nitrate of potash (Pmmn, no. 59), initial space group P21/c by LDA => calculated band-gap energy 2.9 eV
Cd4SSe2Te (P3m1, no. 156), (0001)-plane biaxial strain: +2%, cell clamped out of plane by HSE06 => calculated band-gap energy 0.7 eV
Al2NP (P3m1, no. 156) by HSE06 => calculated band-gap energy 0.2 eV
Ba4Hf3ZrO10S2 (P4mm), +1% biaxial strain in the (001) plane by PBE => calculated band-gap energy 2.2 eV
MnSO4 (Cmcm), spins ferromagnetic by mBJ => calculated band-gap energy 4.1 eV
SnPtSe4, sheet, +2.25% in-plane biaxial strain by optB88-vdW => calculated band-gap energy 0.9 eV
CoNi2Cu2 (R3m), at 15 GPa by r2SCAN => calculated band-gap energy 0.0 eV
PbBr2 (P42/mnm), +0.5% biaxial strain in the (001) plane by PBE => calculated band-gap energy 2.4 eV; vs measured: unstrained PbBr2 (Pnma): band gap = 4.1 eV (8 K, two-photon excitation spectroscopy)
lead hafnium oxide (Pm-3m, no. 221), at the lattice parameters of PbRuO3 by HSEsol => calculated band-gap energy 3.4 eV; vs measured: unstrained PbHfO3 (perovskite, Pbam): band gap = 3.4 eV (optical measurement)
Mg2TiGeO6 (R3, no. 146) by BLYP => calculated band-gap energy 3.1 eV
hafnium(IV) oxide (P4_2/nmc, no. 137) by HSE06@PBE => calculated band-gap energy 6.4 eV; vs measured: HfO2 (monoclinic, P21/c): band gap = 5.8 eV
19H-carborundum by r2SCAN+D4 => calculated band-gap energy 2.4 eV; vs measured: SiC (6H, P63mc): band gap = 3.05 eV (approximate)
Ba2TiSnO6 (Pmm2, no. 25), +1.5% uniaxial deformation along [001] by PBE => calculated band-gap energy 1.8 eV
GeSe, sheet by LDA => calculated band-gap energy 0.8 eV
AlInN2 (R-3m, no. 166) by PBEsol => calculated band-gap energy 1.7 eV; vs measured: Al0.5In0.5N (alloy, wurtzite, P63mc): optical gap = 2.56 eV (film, sputtered on sapphire, degenerate n-type 10^20-10^21 cm-3, Burstein-Moss shifted)
Au3Cu3Sn2 (P-6m2), +2% biaxial strain in the (0001) plane by r2SCAN => calculated band-gap energy 0.0 eV